First-principles data

crystal	space group	system	theory	remark	result	lab value
Ge3C	P3m1	-	GFN1-xTB (tight binding)	-	B_0 95 GPa	-
NaCl-type cadmium(II) sulfide	-	-	GGA-PBEsol	-	mass density 6.124 g/cm3; avg. NN distance r_NN 2.696 Å; a-axis lattice constant 5.391 Å; ⟨d_NN⟩ (Cd site, 6-fold coordination) 2.696 Å	a = 5.464 Å (powder); CdS (P63mc): density = 4.8 g/cm³ (Ag-activated scintillator)
cubic Ba1 O6 Sr1 Zr2	Fm-3m, No. 225	-	GGA-PBEsol	without LO-TO splitting	highest Γ-point phonon frequency 824 cm⁻¹	-
rhombohedral Cd1 Cs4 F12 Ni3	R-3m, No. 166	+3.6% biaxial (0001) strain at constant perpendicular cell length	GGA-PBEsol	-	magnetic moment per atom 0.30 μ_B/atom	-
monoclinic Ir1 Pt3 Si4	Pm, No. 6	-3% (001) biaxial strain	MACE-MPA-0 (machine-learned potential)	-	strain energy 27.23 meV per atom; ⟨σ_∥⟩ (tension positive) -10.06 GPa	-
monoclinic Al1 Ga2 N3	Cm, No. 8	+0.75% (001) biaxial strain	GGA-PBE	-	strain energy 1.315 meV per atom; ⟨σ_∥⟩ (tension positive) 2.557 GPa	-
hexagonal Mo1 S2 Se2 V1	P-6m2, No. 187	-	DFT-LDA	-	magnetic moment per atom 0.09 μ_B/atom	-
Mo1 S4 W1	-	atomically thin sheet, isotropic in-plane strain of -1.5%	RPBE	-	computed E_gap 1.85 eV	-